Computed values

| Compound | Symmetry | Case | Functional | Remark | Result | measured |
|---|---|---|---|---|---|---|
| TiTa | P-3m1 | - | rSCAN | - | average volume per atom 17.8 Å³ per atom | - |
| IrNiGe2 | P21/m | - | vdW-DF-cx | - | E$_{f}$ -0.26 eV atom⁻¹ | - |
| Rb$_{5}$Cl$_{4}$I | P4/mmm | - | DFT (PBE) | without LO-TO splitting | highest-frequency Γ mode without LO–TO splitting 154 cm^-1 | - |
| CdZnGa$_{4}$O$_{8}$ | F$\bar{4}$3m | - | DFT (LDA) | - | theoretical smallest direct gap 2.000 eV | - |
| Ta2WMoP4 | Pmm2, No. 25 | +1% strain applied along the [100] axis | PET-OMAD-S (machine-learned potential) | - | energy relative to the unstrained structure 0.864 meV/atom; σ$_{uniaxial}$ (tensile > 0) 1.863 GPa | - |
| Fe$_{3}$CoB$_{4}$ | C222$_{1}$ | - | PET-OMat-S (machine-learned potential) | - | polycrystalline transverse sound velocity 4.352 km/s; Debye temperature Θ$_{D}$ from the average sound velocity 723.4 K | - |
| Mg$_{3}$ZnO$_{4}$ | C2/m | -2.4% biaxial strain in the (001) plane | vdW-DF-C09 | doubtful | harmonic average of the effective mass of holes over crystal directions 1.465 mₑ | - |
| KAgTa$_{2}$O$_{6}$ | R32 | - | DFT (PBEsol) | doubtful | harmonic average of the effective mass of holes over crystal directions 5.001 mₑ | - |
| Pb4S3Se | Pm | - | B3LYP | - | theoretical bandgap energy 1.37 eV | - |
| PdNi3Ag2Sn2 | Pm | +1.5% biaxial strain in the (010) plane | DFT (PBE) | - | density of states within about 0.2 eV of the Fermi energy 0.591 states/eV per atom; energy relative to the unstrained structure 2.691 meV/atom; average in-plane stress (σ$_{xx}$ + σ$_{yy}$)/2 (tensile > 0) 1.996 GPa | - |
| ZrFe$_{6}$Ge$_{6}$ | P6/mmm | -1.2% biaxial strain in the (11-20) plane | DFT (r2SCAN) | - | density of states within about 0.4 eV of the Fermi energy 0.480 states/eV per atom; near-E$_{F}$ spin polarization -18.39 %; highest spin magnetic moment among all atomic sites 2.473 μ_B; energy relative to the unstrained structure 4.008 meV/atom; average in-plane stress (σ$_{xx}$ + σ$_{yy}$)/2 (tensile > 0) -3.950 GPa | unstrained ZrFe6Ge6 (P6/mmm): ordered moment 1.96 μB (for Fe, 2 K, powder neutron diffraction) |
| Eu$_{3}$Ni$_{6}$Au$_{2}$ | Im$\bar{3}$m | - | PBE+U | - | highest spin magnetic moment among all atomic sites 6.760 μ_B | - |
| rock-salt TiN | Fm-3m | at 12 GPa | DFT (r2SCAN) | - | density of states within about 0.2 eV of the Fermi energy 0.387 states/eV per atom; mean Fermi speed 7.617 10⁵ m/s; unscreened plasma energy averaged over polarisation directions 8.109 eV; ρ$_{0λ}$ averaged over transport directions 5.876 10⁻¹⁶ Ω m² | TiN (Fm-3m) at ambient pressure: plasma energy 7 eV |
| WCr$_{3}$O$_{12}$ | Pm | on the lattice of WMo3O12 | rVV10 | doubtful | average nearest-neighbor distance ⟨d$_{NN}$⟩ 1.710 Å; average distance from the Cr site to its 5 nearest neighbors 1.849 Å | - |
| As2Se3 | C2/m | - | PET-MAD-S 1.6+D3(BJ) (machine-learned potential) | without LO-TO splitting | highest-frequency Γ mode without LO–TO splitting 254 cm^-1 | - |
| AgAuTcCl$_{6}$ | R3 | - | r2SCAN+SOC | - | density of states within about 0.2 eV of the Fermi energy 1.012 states/eV per atom | - |
| Fe$_{3}$CoPtNi | P3m1 | - | DFT (LDA) | - | net magnetization 1.51 μB/atom | - |
| CuPt-ordered In2AsSb | R3m | - | PET-OMAD-S (machine-learned potential) | - | E$_{f}$ -0.11 eV atom⁻¹ | - |
| Li$_{4}$RuCo$_{3}$O$_{8}$ | R$\bar{3}$m | - | DFT (r2SCAN) | - | highest spin magnetic moment among all atomic sites 2.870 μ_B | - |
| Co$_{8}$SiGe$_{3}$ | P$\bar{6}$m2 | at 5 GPa | PET-OMAD-S (machine-learned potential) | - | average volume per atom 10.6 Å³ per atom | - |
| aluminum chloride | R$\bar{3}$c | - | GW (G0W0@PBE) | - | theoretical bandgap energy 5.46 eV | - |
| RhCuAl$_{4}$ | I422 | +1.2% uniaxial strain along [001] | DFT (PBEsol) | - | σ$_{uniaxial}$ (tensile > 0) 1.754 GPa | - |
| indium monoselenide | - | freestanding sheet | DFT (PBE) | - | ionisation energy 5.94 eV | - |
| MnCo$_{3}$ | R$\bar{3}$m | -1.5% biaxial strain in the (0001) plane, other dimensions held | DFT (PBEsol) | - | density of states within about 0.2 eV of the Fermi energy 1.349 states/eV per atom; mean Fermi speed 2.551 10⁵ m/s; near-E$_{F}$ spin polarization -35.18 %; highest spin magnetic moment among all atomic sites 2.513 μ_B; energy relative to the unstrained structure 9.329 meV/atom; average in-plane stress (σ$_{xx}$ + σ$_{yy}$)/2 (tensile > 0) -8.444 GPa | unstrained Co0.75Mn0.25 (alloy, Fm-3m): ordered moment 0.6 μB (for Co, average moment) |
| La$_{2}$RuAlO$_{6}$ | R$\bar{3}$ | - | SevenNet-l3i5 (machine-learned potential) | - | E$_{f}$ -2.68 eV atom⁻¹ | - |
| Li$_{2}$TaNbO$_{6}$ | C2 | +1.5% uniaxial strain along [010] | revPBE | - | theoretical smallest direct gap 3.895 eV | - |
| YMn4Al8 intermetallic | No. 139 | - | DFT (PBE) | - | E$_{f}$ -0.35 eV atom⁻¹ | - |
| InAl2N3 | Cm | +3% biaxial strain in the (010) plane | DFT (PBEsol) | - | theoretical smallest direct gap 1.173 eV | - |
| AlSi$_{2}$TaO$_{8}$ | I$\bar{4}$m2 | - | DFT (LDA) | - | static ε$_{r}$ 54.9 | - |
| zirconium triselenide | P2$_{1}$/m | -0.75% uniaxial strain along [100] | GFN1-xTB (tight binding) | - | density of states within about 0.2 eV of the Fermi energy 0.197 states/eV per atom; energy relative to the unstrained structure 1.302 meV/atom; σ$_{uniaxial}$ (tensile > 0) -0.948 GPa | - |
| CdFe2O4 | I41/amd | - | DFT (PBEsol) | - | E$_{f}$ -1.18 eV atom⁻¹ | CdFe2O4 (Fd-3m): formation enthalpy -1065 kJ/mol (298 K) |
| GaSbN$_{2}$ | P3m1 | - | DFT (PBE) | doubtful: the gap is so narrow that the bands may be crossed or inverted | theoretical bandgap energy 0.10 eV | - |